Simulation summary

| Formula | Space group | Case | Method | Remark | Electron affinity [eV] | experimental value |
|---|---|---|---|---|---|---|
| Zn2SiO4 (zinc orthosilicate) | I-42m | (1 0 1) face, 8.1 Å slab | r²SCAN | - | 3.92 | - |
| WTe2 (tungsten(IV) telluride) | P-6m2 | 2D sheet, 2-layer stack | HISS+SOC | - | 3.61 | - |
| MgZn4O5 | Immm | (010) surface, 6.4 Å film | LDA | doubtful: the cell isn't fully relaxed | 4.08 | Zn0.8Mg0.2O (P63mc): electron affinity = 3.7 eV (film, UPS and UV-vis Tauc gap) |
| BaGaSnSb3(0 1 0) surface | P21/m | 9.0 Å slab | PBEsol | - | 3.98 | - |
| SiBiTe3 | R-3 | sheet, 1 layer | r2SCAN+D3(BJ) | - | 3.76 | - |
| InRhBr6 | C2 | 2D sheet, 1-layer slab | HSE06+D3 | - | 4.27 | - |
| half-Heusler VRuSb(1 1 0) surface | - | 12.7 Å slab | HSE06 | - | 4.08 | - |
| SnGeSeTe | R3m | (010) surface, 10.4 Å film | r2SCAN-L | - | 4.03 | - |